Computed values

Task: estimate the hybrid DFT (HSE06) result for InAgGeSe4 (space group I-4, #82) ([001] axis strained uniaxially by +1%).
Answer: lattice parameter a 5.839 Å, lattice parameter c 11.12 Å, volumetric mass density 5.355 g/cm^3, average nearest-neighbor distance ⟨dNN⟩ 2.454 Å, distance from selenium to the closest atom in its first coordination shell 2.376 Å and longest Se–neighbour distance in the first coordination sphere 2.680 Å

Q: What does hybrid DFT (HSE06) give for Ge3S5Se (space group Cm, #8)?
A: The theoretical VBM–CBM gap is 0.93 eV.

Q: What does DFT-PBEsol give for In2NP (space group P3m1, #156) (at 0.5 GPa)?
A: The lowest zone-centre optic mode frequency (negative when imaginary) is 30.02 cm^-1.

Q: What does AM05 give for InAuNiPd (space group Pmmm, #47) (-3% biaxial strain parallel to (001))?
A: The volume is 14.9 A^3/atom.

Q: What does DFT (r2SCAN) give for Zn3Pt2Rh (space group P4/mmm, #123)?
A: The ρ0 × λ (∥ c) is 22.27 10⁻¹⁶ Ω m².

Task: estimate the DFT (LDA) result for Zn5Se3Te2 (space group R3m).
Answer: directionally averaged hole effective mass (harmonic mean) 0.164 m_0

Task: estimate the PBEsol+D3 result for In3Sb2 (space group P-3m1) (remark: doubtful: it includes the strain energy of another functional's geometry).
Answer: formation energy from the elements 0.03 eV per atom

Measurements on BiTe (P-3m1) find a highest zone-centre phonon of 128 cm⁻¹ (film, Raman at room temperature).
Task: estimate the hybrid DFT (HSE06) result for BiTe (space group Fm-3m, #225) (remark: without LO-TO splitting).
Answer: ω_max(Γ) 93 cm^-1

Q: What does hybrid DFT (HSE06) give for KNa2SbO4 (space group I-42m)?
A: The effective mass of electrons is 0.47 m_0.

Q: What does DFT (r2SCAN) give for GaTa4Si (space group I422, #97)?
A: The volume is 16.4 A^3/atom.

Task: estimate the hybrid DFT (HSE06) result for Sn2Zn2CaSr (space group P3m1, #156) (remark: doubtful: it relaxed to a cell whose proportions differ from the given one's by over 8%).
Answer: volume 26.9 A^3/atom

Task: estimate the DD-RSH-CAM result for Sr5TeSe4 (space group I4/mmm, #139) (at 1 GPa).
Answer: theoretical minimum direct band gap 3.438 eV

Task: estimate the DFT-PBEsol result for Zn4ZrY (space group F-43m, #216).
Answer: formation energy from the elements -0.29 eV per atom

Q: What does DFT (r2SCAN) give for Au2CaSe2 (space group P-3m1, #164) (lattice fixed to that of CaAg2Se2)?
A: The lowest zone-centre optic mode frequency (negative when imaginary) is -79.46 cm^-1.

Q: What does PET-MAD-S 1.6 (machine-learned potential) give for Sn5Ge4Si (space group Imm2, #44) (under +1.5% shear between [001] and [100])?
A: The lowest zone-centre optic mode frequency (negative when imaginary) is 38.61 cm^-1.

Task: estimate the hybrid DFT (HSE06) result for Ga3InS4Te2 (space group Cm, #8).
Answer: theoretical VBM–CBM gap 2.82 eV

Task: estimate the DFT-PBEsol result for In6NP4As (space group P3m1, #156) (remark: without LO-TO splitting).
Answer: ω_max(Γ) 486 cm^-1

Q: What does hybrid DFT (HSE06) give for Co2CaO6 (space group P-31m, #162)?
A: The formation energy from the elements is -1.09 eV per atom.

Task: estimate the DFT (LDA) result for TiHf3C4 (space group Pmmm, #47).
Answer: DOS near EF (about ±0.2 eV) 0.148 states/eV per atom

Q: What does DFT (LDA) give for Al2In2Sc3N7 (space group R-3m, #166) (remark: doubtful: it includes the strain energy of another functional's geometry)?
A: The formation energy from the elements is -1.38 eV per atom.

Task: estimate the hybrid DFT (HSE06) result for MgCdGe2As4 (space group I-4) (+2% uniaxial strain along [100]).
Answer: lowest zone-centre optic mode frequency (negative when imaginary) 60.26 cm^-1

Q: What does DFT (r2SCAN) give for AlScN2 (space group P3m1, #156) (+2% biaxial strain parallel to (11-20))?
A: The volume is 12.7 A^3/atom.

As measured, WO3 (P21/c) has a volume of 13.24 Å³/atom (diffraction).
Q: What does DFT (r2SCAN) give for WO3 (space group Pm-3m)?
A: The volume is 13.7 A^3/atom.

Task: estimate the r2SCAN+D3(BJ) result for AgLaO3 (space group R-3c, #167).
Answer: formation energy from the elements -1.91 eV per atom